Simulation summary

Task: estimate the r2SCAN result for In3AlN4 (space group Cm).
Answer: theoretical minimum direct band gap 0.73 eV

Task: estimate the r2SCAN result for the Ti-Mn-Pt compound TiMnPt2 (space group I4/mmm).
Answer: total magnetic moment per atom 0.0 μ_B/atom

Task: estimate the r2SCAN result for trechmannite (AgAsS2).
Answer: electronic contribution to the dielectric constant from r2SCAN 8.31

Task: estimate the r²SCAN+rVV10 result for the (221) surface of ScTaRu2 (space group Fm-3m).
Answer: γ_surf 3.1 J/m^2

Task: estimate the r2SCAN result for the (10-11) surface of Ti2GaC MAX phase.
Answer: γ_surf 2.2 J/m^2

Q: What does band alignment (HSE06, as a correction to r²SCAN) give for the (110) surface of calcium pyrovanadate (Ca2V2O7) (space group C2/m) (against: GaN)?
A: The HSE06 CBO vs. GaN is 0.13 eV, the HSE06 valence band offset (hole barrier) from GaN is 1.58 eV and the limiting band-offset barrier for carriers from GaN at the most stable face (HSE06) is 0.13 eV.

Q: What does HSE06 give for lithium magnesium germanate (Li2MgGeO4) (space group Pmn2_1)?
A: The theoretical minimum direct band gap is 5.87 eV, the theoretical band gap with SOC is 5.86 eV, the density is 3.37 g/cm3 and the energy above the lowest-energy combination of other phases is -24 meV atom⁻¹.
As measured, it has a band gap of 5.47 eV (orthorhombic Pmn2_1, powder, 300 K, diffuse reflectance spectroscopy).

Task: estimate the r²SCAN+rVV10 result for Na3Ti2Si2O8(PO4) (space group Cc).
Answer: volume per atom 12 Å3/atom

Task: estimate the r2SCAN result for the (101) surface of zirconium cobalt germanide (ZrCoGe) (space group Pnma).
Answer: r²SCAN adsorption energy E_ads of molecularly adsorbed H2O -0.97 eV

Task: estimate the r²SCAN+rVV10 result for In2HfS3 (space group P21/m).
Answer: shear modulus μ 14 GPa

Task: estimate the r2SCAN result for lithium tungsten oxide (Li4WO5) (space group I4).
Answer: K_0 77 GPa

Q: What does r2SCAN give for strontium magnesium diphosphate (SrMgP2O7) (space group P2_1/c)?
A: The density is 3.39 g/cm3, the energy above the lowest-energy combination of other phases is 0 meV atom⁻¹ and the atomization energy per atom is 5.65 eV atom⁻¹.

Task: estimate the r2SCAN result for indium telluride (InTe3) (space group Im-3).
Answer: formation energy from the elements 0.0 eV atom⁻¹

Q: What does r²SCAN+rVV10 give for HgTeSe2 (space group P2_1/c)?
A: The shear modulus μ is 9 GPa and the elastic modulus is 24 GPa.

Q: What does r2SCAN give for the Mn-Fe-Al compound MnFeAl (space group Pnma)?
A: The K_0 is 122 GPa.

Task: estimate the r²SCAN+rVV10 result for MgCdSi2As4 (space group I-4).
Answer: formation energy from the elements -0.3 eV atom⁻¹

Q: What does HSE06 give for Bi2O2(SO3) (space group Pc)?
A: The theoretical bandgap is 4.0 eV.

Q: What does HSE06 give for Zn2FeSbO6 (space group R3)?
A: The theoretical minimum direct band gap is 3.81 eV, the density is 6.33 g/cm3 and the energy above the lowest-energy combination of other phases is 30 meV atom⁻¹.

Q: What does r2SCAN give for scandium titanium nitride (Sc4TiN5) (space group I4/m) (remark: 100% if the elements aren't told apart)?
A: The largest {hkl} Wulff area fraction is 66 %.

Q: What does HSE06 with spin-orbit coupling where it matters, at 300 K give for ZnAlAsS (space group Pmn21)?
A: The HSE06 density-of-states hole mass m_dh is 1.20 m0.

Task: estimate the r²SCAN+rVV10 result for Ag8Cd4HfSi3Te8Se8 (space group C2).
Answer: shear modulus μ 12 GPa and elastic modulus 33 GPa

Q: What does r2SCAN give for the (100) surface of NiGeSb (space group P2_1/c)?
A: The r²SCAN adsorption energy E_ads of molecularly adsorbed H2O is -0.21 eV.

Task: estimate the the study of a defect (r²SCAN+rVV10, against HSE06's band edges) result for O_i in AgGaTeSe (space group I2_12_12_1).
Answer: defect formation energy at mid-gap under the most favorable growth conditions 1.80 eV and midgap interstitial formation energy E_form relative to the elemental phase -1.06 eV

Q: What does r2SCAN give for barium gallium oxide (Ba4GaO) (space group P2_1/m) (remark: the magnetic order is undecided)?
A: The maximum on-site magnetic moment is 0.16 μ_B, the magnetization is 0.00 T, the magnitude of the spin polarisation of the Fermi-level density of states is 0.00 % and the energy of the lowest non-ferromagnetic order relative to the ferromagnetic state is -3 meV per magnetic atom.

Q: What does OFR2 give for vanadium carbide (V5C2) (space group C2/c)?
A: The total magnetic moment per atom is 0.0 μ_B/atom.

Task: estimate the the study of a defect (r²SCAN+rVV10, against HSE06's band edges) result for Fe_i in magnesium cadmium telluride (MgCd3Te4) (space group P-43m).
Answer: defect formation energy at mid-gap under the most favorable growth conditions 2.10 eV and midgap interstitial formation energy E_form relative to the elemental phase 2.10 eV

Q: What does r2SCAN give for the (110) surface of magnesium cadmium zinc oxide (MgCdZn2O4) (space group I-42m)?
A: The γ_surf is 1.2 J/m^2.

Task: estimate the r2SCAN result for barium copper thorium telluride (Ba2Cu2ThTe5) (space group C2/m).
Answer: K_0 37 GPa

Task: estimate the RPBE result for the (100) surface of Ho-Cr-Al compound HoCr4Al8 (space group I4/mmm).
Answer: RPBE adsorption energy of H -0.59 eV

Task: estimate the r2SCAN result for neutral V_Pt in Ba-Pt-Zn compound Ba3PtZn2 (space group Pnma) (Pt-rich chemical potentials).
Answer: E_f 2.0 eV

Task: estimate the r²SCANh result for strontium gold indium oxide (Sr20Au7InO32) (space group I-42m).
Answer: theoretical band gap with SOC 2.78 eV, density 6.92 g/cm3 and energy above the lowest-energy combination of other phases 21 meV atom⁻¹

Task: estimate the r2SCAN result for barium vanadium nitride (BaV2N4) (space group P-31m).
Answer: density 4.47 g/cm3, energy above the lowest-energy combination of other phases -53 meV atom⁻¹ and atomization energy per atom 5.55 eV atom⁻¹